Computed values

According to HSE06, LiZn2GaS4 (I-42m) has a lattice parameter a of 5.478 Å, a c of 10.61 Å, a crystallographic density D_x of 3.500 g/cc, a mean nearest-neighbor separation of 2.316 Å, a minimum first-shell distance around S of 2.283 Å and a longest S–neighbour distance in the first coordination sphere of 2.403 Å.

At the MGGAC level, InNbO4 (P2/c) (remark: doubtful) shows an electron effective mass m* of 1.22 mₑ.

At the r²SCAN+D3(BJ) level, Sb2STe2 (Imm2) (on the lattice of Ga2STe2) shows a calculated band gap E_g of 0.00 eV.

At the HLE17 level, trigonal V2Sn3Se10 (P-3m1) (at p = 4 GPa) (remark: doubtful: the run may have ended in a false, metastable or unconverged electronic or spin state) shows a density of states within about 0.4 eV of the Fermi energy of 0.352 states/eV per atom, a spin polarisation of the electronic states near the Fermi level of 61.85 % and a maximum local spin moment of 1.994 Bohr magnetons.

According to SevenNet-0 (machine-learned potential), monoclinic CoPt4Ni3Si4 (Pm) ((001)-plane biaxial strain: +1.5%) has a volume per atom of 13.1 A^3/atom.

At the HSE06 level, Zn2GePbP4 (I-4) (remark: doubtful: it includes the strain energy of another functional's geometry) shows a ΔH_f of -0.14 eV per atom.

According to HISS, monoclinic TaV2Rh3Ni6 (C2/m) ((100)-plane biaxial strain: +3%) has a density of states within about 0.4 eV of the Fermi energy of 0.420 states/eV per atom.

At the HSE06 level, hexagonal La3Ag3Si2Ge (P-62m) (in the Gd3Ag3Si2Ge lattice) shows a calculated band gap E_g of 0.00 eV.

According to LDA, Pd3InSnBi (R3) (remark: doubtful) has a density of states within about 0.2 eV of the Fermi energy of 0.391 states/eV per atom.

According to r²SCAN+rVV10, orthorhombic Ge3Se2S (Amm2) ((001)-plane biaxial strain: +0.8%) has a density of states within about 0.2 eV of the Fermi energy of 0.065 states/eV per atom, an E_strained − E_unstrained of 0.577 meV/atom and a mean in-plane stress σ_∥ (positive = tensile) of 0.618 GPa.

At the HSE06 level, cubic Cd3SbBr3 (Pm-3m) (-3.6% (111) biaxial strain, out-of-plane dimension fixed) shows a density of states within about 0.2 eV of the Fermi energy of 0.078 states/eV per atom.

According to r²SCAN, tetragonal LaPtPdIn2 (P4/nmm) (remark: doubtful: it includes the strain energy of another functional's geometry) has a ΔH_f of -0.83 eV per atom.

According to HSE06, orthorhombic Ga2AlAs3 (Cmc21) has a volume per atom of 22.8 A^3/atom.

At the GGA-PBEsol level, rhombohedral BaPd4O8 (R-3m) shows a frequency of the lowest Γ-point optical mode (negative values denote imaginary frequencies) of -143.8 cm^-1.

At the PET-MAD-S 1.6 (machine-learned potential) level, BaGe2Te3 (P-3m1) shows a ΔH_f of -0.63 eV per atom.

According to PBEsol+DMFT, RhSbS (Pmn21) has a calculated band gap E_g of 0.22 eV.

According to GGA-PBEsol, trigonal RbInMo2O8 (P-3m1) has a ΔH_f of -2.02 eV per atom.

According to vdW-DF2, pyrochlore Lu2V2O7 (Fd-3m) (at p = 6 GPa) has a total magnetic moment per atom of 0.18 μB/atom. In experiments on Lu2V2O7 (Fd-3m), the net moment is 0.176 μB/atom (at 5 K, by magnetisation measurements, on a polycrystal).

According to vdW-DF3-opt2, rhombohedral Ge3Bi2Te6 (R-3m) (under +5.4% shear between [1-100] and [0001]) has a calculated band gap E_g of 0.58 eV. Experiment gives unstrained Ge3Bi2Te6 (R-3m) a band gap of 0.24 eV (0 K).

According to GGA-PBEsol, tetragonal Ni6AlTe2 (I4mm) has a volume per atom of 14.0 A^3/atom.

At the PET-OMat-S (machine-learned potential) level, In2AsAl2P5 (I-4m2) shows a volume per atom of 23.3 A^3/atom.

According to HSE06+D3, orthorhombic PbH3Cl (Cmc21) has a crystallographic density D_x of 4.284 g/cc, a mean nearest-neighbor separation of 1.925 Å, a lattice parameter a of 7.837 Å, a cell length b of 5.662 Å, a c of 8.584 Å and a mean bond length between the Pb site and its 3 nearest neighbours of 1.728 Å.

At the mBJ level, zircon-type ScPO4 (I41/amd) (remark: doubtful) shows an electron effective mass m* of 6.77 mₑ.

At the r²SCAN-L level, monoclinic Ba2SiO4 (P21/m) ((100)-plane biaxial strain: -3.6%) (remark: doubtful) shows an electron effective mass m* of 0.50 mₑ.

According to GW (G0W0@HSE06), monoclinic Y2O3 (C2/m) ((010)-plane biaxial strain: +4.5%) has a calculated smallest direct gap of 5.946 eV. Experiment gives unstrained Y2O3 (Ia-3) a band gap of 5.6 eV (approximate).

At the r²SCAN+SOC level, triclinic SrCaPd2CuGe3 (P1) (+2% [001] uniaxial strain) shows a density of states within about 0.4 eV of the Fermi energy of 0.530 states/eV per atom.

At the r²SCAN level, LuIrSi3 (I4mm) shows a density of states within about 0.2 eV of the Fermi energy of 0.241 states/eV per atom.

At the MACE-MPA-0+D3(BJ) (machine-learned potential) level, monoclinic NbOBrI2 (C2/m) ((010)-plane biaxial strain: +1%) shows an E_strained − E_unstrained of 0.547 meV/atom and a mean in-plane stress σ_∥ (positive = tensile) of 0.274 GPa.

According to GGA-PBEsol, rhombohedral In3Al4P4As3 (R3m) (at p = 3 GPa) has a calculated band gap E_g of 0.45 eV.

At the r²SCAN level, monoclinic WTiSn2Se8 (C2/m) ((001)-plane biaxial strain: -1%) shows a longest Sn–neighbour distance in the first coordination sphere of 2.742 Å and an ε_⊥ (normal to the (001) plane) of 0.470 %.

According to HSE06, L12 ScGa3 has a volume per atom of 17.0 A^3/atom. In experiments on ScGa3 (Pm-3m), the volume is 17.17 Å³/atom (diffraction).

According to HSE06, tetragonal Pr2Fe2O3Se2 (I4/mmm) ((001)-plane biaxial strain: +1.5%) (remark: doubtful) has a calculated band gap E_g of 1.11 eV.